Task: estimate the DFT-PBEsol result for the (10-10) surface of wurtzite MgS [P63mc] (3.5 Å film).
Answer: E_vac − E_VBM 6.40 eV

In the lab, the (110) surface of ZnTe (F-43m) shows an ionisation energy of 5.76 eV ((110) face).
Q: What does RPBE give for the (110) surface plane of ZnTe (17.2 Å film)?
A: The E_vac − E_VBM is 5.01 eV.

Q: What does PBE+D3 give for the (111) surface plane of antifluorite Li2Se [No. 225] (6.9 Å film)?
A: The E_vac − E_VBM is 4.58 eV.

Q: What does DFT (LDA) give for a nanosheet of orthorhombic ordered SnS0.5Se0.5 [No. 38] (2 layers) (remark: doubtful)?
A: The E_vac − E_VBM is 4.35 eV.

Task: estimate the DFT-PBEsol result for the (11-20) surface plane of rhombohedral ordered Cd0.5Zn0.5S [No. 160] (3.9 Å film).
Answer: E_vac − E_VBM 6.05 eV

Task: estimate the DFT (LDA) result for the (110) surface plane of chalcopyrite CuBS2 (5.3 Å film).
Answer: E_vac − E_VBM 5.77 eV

Task: estimate the PBE+D4 result for the (11-20) surface plane of CuPt-ordered In0.5Ga0.5Sb (4.5 Å film).
Answer: E_vac − E_VBM 4.75 eV

Task: estimate the DFT-PBEsol result for the (110) surface plane of tetragonal ordered Sc0.5Al0.5N [No. 123] (6.4 Å film).
Answer: E_vac − E_VBM 3.64 eV

Task: estimate the DFT-HSE06 result for a nanosheet of PtSe2.
Answer: E_vac − E_VBM 6.21 eV

Q: What does DFT-PBEsol give for a nanosheet of SnBiSbSe4 (remark: doubtful)?
A: The E_vac − E_VBM is 5.49 eV.

Q: What does DFT-PBE give for the (001) surface plane of α-MgH2 (6.0 Å film)?
A: The E_vac − E_VBM is 5.66 eV.

Task: estimate the DFT-HSE06 result for the (11-20) surface plane of rhombohedral HfTiCo2Sb2 [No. 160] (4.2 Å film) (remark: doubtful: the step to a band edge, which was taken from another method's bands, may not hold here).
Answer: E_vac − E_VBM 4.39 eV